First-principles data

Calculations on Nb2TaN3 (I4/mmm) with PBEsol yield an E_f of -1.2 eV per atom.

Calculations on thiourea phase V (CH4N2S) (at a pressure of 6 GPa) with r²SCAN+D4 yield a volume of 8 Å^3/atom. In experiments on CH4N2S (Pnma) at ambient pressure, the volume is 11.27 Å³/atom (diffraction).

Calculations on tetragonal Mo2VSi2 (P4/mbm) ((001)-plane biaxial strain: -1.2%) with r²SCAN yield a unit-cell edge length a of 6.379 angstrom, a c of 3.373 angstrom, a calculated density of 7.235 g/cm3, a mean distance to the closest neighbouring atom of 2.451 angstrom, a shortest V–neighbor distance in the first coordination shell of 2.487 angstrom and a d_max from V to its first coordination shell of 2.487 angstrom.

Calculations on orthorhombic In2Ga2As3Sb (Fmm2) with HSE03 yield a calculated direct gap Eg,dir of 0.245 eV.

Calculations on rhombohedral LaH2I (R-3m) with r²SCAN+rVV10 yield a volume of 21 Å^3/atom.

With PET-OMAD-S (machine-learned potential), we obtain for In3AlP2Sb2 (P3m1) (-1% biaxial strain in the (10-10) plane) a strain energy of 1.667 meV atom⁻¹ and an avg. in-plane stress (+ = tension) of -0.923 GPa.

With HSE06, we obtain for SnGe2Si2 (Imm2) a calculated energy gap of 0.6 eV.

Calculations on tetragonal VNi5Cu2 (I4/mmm) with WC yield a DOS within ~0.2 eV of EF of 0.727 states/eV per atom.

Calculations on tetragonal Ti4RuCo4Ni (P4/mmm) with PET-OMat-S (machine-learned potential) yield a polycrystalline shear modulus in the Voigt-Reuss-Hill approximation of 76.02 GPa, a VRH Young's modulus of 198.5 GPa, a single-crystal elastic constant C11 of 258.6 GPa, a single-crystal elastic constant C12 of 157.0 GPa, a single-crystal elastic constant C13 of 105.3 GPa and a single-crystal elastic constant C33 of 280.1 GPa.

Calculations on cubic Cr2Ir (Fd-3m) ((001)-plane biaxial strain: +0.5%) with r²SCAN yield a DOS within ~0.2 eV of EF of 0.685 states/eV per atom, a strain energy of 0.926 meV atom⁻¹ and an avg. in-plane stress (+ = tension) of 2.459 GPa.

Calculations on Mn8Cr (I4/mmm) with PBEsol+SOC yield a DOS within ~0.2 eV of EF of 1.806 states/eV per atom, a maximum spin magnetic moment on a single atom of 0.995 μ_B and a maximum absolute local orbital moment of 0.005 μ_B.

Calculations on orthorhombic MgHgTe2 (Pmn21) ([010] axis strained uniaxially by -0.75%) with HSE06 yield a calculated direct gap Eg,dir of 1.333 eV, a harmonic mean of the directional hole effective masses of 0.415 m₀, a strain energy of 0.244 meV atom⁻¹ and a tension-positive uniaxial stress of -0.299 GPa.

With HSE06, we obtain for rhombohedral Na3InCl6 (R3) (at a pressure of 2 GPa) a volume change of -7.099 %.

Calculations on monoclinic Ti2MoTe6 (C2/m) with r²SCAN+rVV10 yield an E_f of -0.6 eV per atom.

With PBEsol, we obtain for Bi3SbV4O16 (P2) a volume of 13 Å^3/atom.

With vdW-DF2, we obtain for Mg3La3Pt2Li (P-62m) a DOS within ~0.2 eV of EF of 0.735 states/eV per atom.